First-principles data

LDA predicts that a Mo atom occupying a vanadium lattice site in A15-type V3Ge (doped with 16.7% molybdenum) has a near-Fermi-level density of states (DOS, window half-width ≈ 0.4 eV) of 1.093 states/eV per atom. rev-vdW-DF2 predicts that AtCl3 (space group Cmc21) has a calculated largest spacing between adjacent energy levels near the Fermi level of 1.185 eV and a calculated HOMO-LUMO gap of 1.185 eV. PET-OMat-S (machine-learned potential) predicts that IrRuPt8Ni2Si8 (space group Pm) has a formation energy per atom of -0.58 eV per atom. PET-OMAD-S+D3(BJ) (machine-learned potential) gives Zr3SSe5 (space group Cm) a mean atomic volume of 22.3 Å3/atom. r2SCAN gives a N atom occupying an O lattice site in Hg2OCl (space group P-1) (1 out of 8) a cell spin magnetic moment of 1 μB and a highest spin moment of any atom of 0.764 μB. r²SCAN+D3(BJ) predicts that InGeTe3 (space group P-31m) has a formation energy per atom of -0.27 eV per atom. PBEsol gives the (0001) trigonal InNa3Cl6 surface (slab thickness = 12.4 Å) a specific surface energy of 0.09 J m⁻². mTASK predicts that InCu2Pd (space group P4/mmm) has a near-Fermi-level density of states (DOS, window half-width ≈ 0.4 eV) of 0.321 states/eV per atom. r²SCAN+rVV10 gives Ga4AlAs4Sb (space group R3m) a mean atomic volume of 23.7 Å3/atom. HISS+SOC gives the (010) Rh2B surface (space group Pnma) (slab thickness = 7.5 Å) a near-Fermi-level density of states (DOS, window half-width ≈ 0.2 eV) of 0.528 states/eV per atom. r2SCAN predicts that an Os atom occupying a Ru lattice site in half-Heusler RuVSb (space group F-43m) (1 out of 8) has an a-axis lattice constant of 6.012 Å, an avg. dopant–NN distance (8 neighbors) of 2.609 Å and a volume change per atom of 0.237 %. r²SCAN+SOC gives the (100) InLa5Se4 surface (space group I4/m) (slab thickness = 9.7 Å) (remark: doubtful: it includes the strain energy of another functional's geometry) a specific surface energy of 0.83 J m⁻². HSE12+SOC gives the (010) ZnLiNaSe2 surface (space group C2/m) (slab thickness = 8.1 Å) an E_vac − E_VBM of 5.59 eV. HSE12s predicts that the (110) surface of W2IrPt (space group P4/mmm) (3.9 Å film) has a work function Φ of 4.68 eV. SG4 gives a thin film exposing the (110) face of BiGaPt2Hf2 (~9 Å thick, outermost Bi replaced by As) a work function Φ of 4.02 eV. HSE06 gives I substituting for Br in a sheet of NbS2Br2 (1 in 12) an a-axis lattice constant of 6.706 Å, a lattice parameter b of 11.37 Å, a geometric thickness (center to center of the outermost atoms) of 4.072 Å, an avg. dopant–NN distance (2 neighbors) of 2.942 Å and a relative change in area per atom of 0.908 %. PET-OMat-S (machine-learned potential) gives the (110) surface of La5AgZn4 (space group P4/mmm) (5.3 Å film) (remark: doubtful: the cells may differ in a second way, such as a distortion that only some of them made, so their differences needn't come from the stated change) a specific surface energy of 0.68 J m⁻². MACE-MPA-0+D3(BJ) (machine-learned potential) gives a Zn atom occupying a Ga lattice site (site 1 of 3) in Ga5InP4As2 (space group C222) (1 out of 10) a substitution energy E_sub of 0.38 eV. r²SCAN+D3(BJ) predicts that GaAlTe5 (space group I-4) has a mean atomic volume of 31.3 Å3/atom. r2SCAN gives Nb7TaP8 (space group Amm2) an a-axis lattice constant of 3.335 Å, a lattice parameter b of 6.667 Å and a lattice constant c of 22.89 Å. vdW-DF-cx gives SnPb4Se4Te (space group Cm) a calculated E_g (direct) of 0.358 eV. In the lab, SnPb4Se4Te (alloy, Fm-3m) shows a band gap of 0.14 eV (300 K, handbook value). r²SCAN-L gives a Pb atom occupying an Al lattice site (site 2 of 3) in Al3In3P5Sb (space group P3m1) (1 out of 12) a near-Fermi-level density of states (DOS, window half-width ≈ 0.4 eV) of 0.081 states/eV per atom. HSE06 gives Ge substituting for Hg in HgO (space group P3221) (1 in 12) a calculated largest spacing between adjacent energy levels near the Fermi level of 0.817 eV and a calculated HOMO-LUMO gap of 0.000 eV. Experimentally, undoped HgO (montroydite, Pnma) has a band gap of 1.9 eV. r2SCAN predicts that the (10-11) Bi4Rh2Mg surface (space group R-3m) (slab thickness = 7.7 Å) has an average nearest-neighbor distance of 2.784 Å, a distance between the top and bottom atomic planes of the slab of 6.674 Å and a minimum interatomic distance of 2.735 Å.